Simulation summary

PET-OMat-S+D3(BJ) (machine-learned potential) run on trigonal Al3PAs2 (space group P3m1), neutral Al-site vacancy (next to 3 As and 1 P), 24-atom host supercell, chemical potentials taken from the elemental phases finished: defect formation energy = 4.12 eV
WC run on indium metal (In), (001) slab, approximately 13 Å thick, with Zn on the outermost In sites finished: calculated band gap = 0.00 eV
DFT (PBE) run on MoCu2Rh (space group P-6m2), Mn substituting for Mo, 25% Mn finished: density of states within about 0.4 eV of the Fermi level = 0.865 states/eV per atom
DFT-LDA run on monoclinic Au2PTe3I2 (space group Pm) finished: calculated band gap = 0.00 eV
PET-MAD-S 1.6 (machine-learned potential) run on W2Si3Ge (space group Amm2), (010) surface, 4.6 Å film finished: surface energy = 2.08 J/m²
PBE+D3(BJ) run on orthorhombic aluminium oxyfluoride (AlOF) (space group Pmmn), atomically thin sheet, 3 ML finished: cleavage energy = 0.29 J/m²
DFT (PBE) run on Hf2PtNiGe2 (space group P-4m2), Ag substituting for Ni, 1 in 4 (remark: doubtful) finished: net spin moment of the cell = 0.155 μB, largest spin moment on one atom = 0.016 μB
DFT (PBEsol) run on monoclinic tungsten diphosphide (WP2) (space group C2/m), (100) surface, 7.4-Å-thick slab finished: mean distance to the nearest neighbour = 2.415 Å, distance between the film's outermost nuclei = 5.731 Å, shortest distance between two atoms = 2.270 Å
DFT (PBE) run on β-manganese(IV) oxide, (100) surface, 4.5-Å-thick slab (remark: not the ground state) finished: surface energy = 0.80 J/m²
r2SCAN meta-GGA run on tetragonal chromium orthoniobate (CrNbO4) (space group I-4m2) finished: volume = 12.0 Å³ per atom
HSE06@PBE run on trigonal InGa7Se7S (space group P3m1) finished: calculated widest gap near the Fermi level = 1.479 eV, calculated gap between filled and empty levels = 1.479 eV
DFT-LDA run on tetragonal ordered Hf0.5Ti0.5O2 (space group I41/amd), (110) surface, 4.8-Å-thick slab finished: calculated band gap = 3.12 eV [measured: Hf0.5Ti0.5O2 (orthorhombic, Pbcn): optical gap = 3.42 eV (nanostructure, nanocrystalline sputtered film, allowed indirect transition, optical transmission)]
DFT (PBE) run on 6H-zinc(II) sulfide (space group P63mc), neutral Zn self-interstitial, 36-atom supercell finished: largest shift of a host atom = 0.139 Å
r2SCAN meta-GGA run on alpha-NaFeO2-type potassium bismuth disulfide, (10-10) surface, 7.2-Å-thick slab finished: calculated band gap = 0.32 eV [measured: bulk KBiS2 (R-3m): band gap = 1.55 eV (powder, diffuse reflectance)]
r2SCAN meta-GGA run on orthorhombic TiMoSi2 (space group Pmn21), (100) surface, 7.9-Å-thick slab finished: density of states within about 0.2 eV of the Fermi level = 0.657 states/eV per atom
LAK run on orthorhombic PdPtGe2 (space group Pmn21) (remark: doubtful: it includes the strain energy of another functional's geometry) finished: energy of mixing from PtGe and PdGe in the Pnma structure = -17.62 meV/atom
r2SCAN meta-GGA run on monoclinic ordered InP0.6As0.4 (space group Cm), (010) surface, 8.6-Å-thick slab finished: ionization potential = 5.34 eV
r2SCAN meta-GGA run on orthorhombic HfTi2VO8 (space group Cmmm), neutral O-site vacancy (next to 1 Hf, 1 Ti and 1 V), 24-atom supercell (remark: doubtful) finished: spin polarisation near the Fermi level = 81.23 %
DFT (PBE) run on monoclinic Ga2Al2As3Bi (space group Pm) finished: energy of formation = -0.24 eV per atom
PBE0 run on monoclinic ordered Cd0.5Mg0.5Cl2 (space group C2/m), atomically thin sheet, 2 ML finished: ionization potential = 9.25 eV
r2SCAN meta-GGA run on WIrO4 (space group P21/c), (001) surface, 10.4 Å film (remark: doubtful) finished: work function = 5.27 eV
DFT (PBE) run on monoclinic Na3WMo2O6 (space group C2/m), (100) surface, 15.2-Å-thick slab finished: mean distance to the nearest neighbour = 2.112 Å, distance between the film's outermost nuclei = 13.97 Å, shortest distance between two atoms = 1.778 Å
PBE+D3(BJ) run on orthorhombic CdMg3Se2Te2 (space group Cmm2) finished: mean electron mass = 0.14 electron masses
r2SCAN meta-GGA run on hexagonal lithium niobite (LiNbO2) (space group P63/mmc), neutral Nb-site vacancy, 32-atom host supercell, chemical potentials taken from the elemental phases finished: defect formation energy = 3.91 eV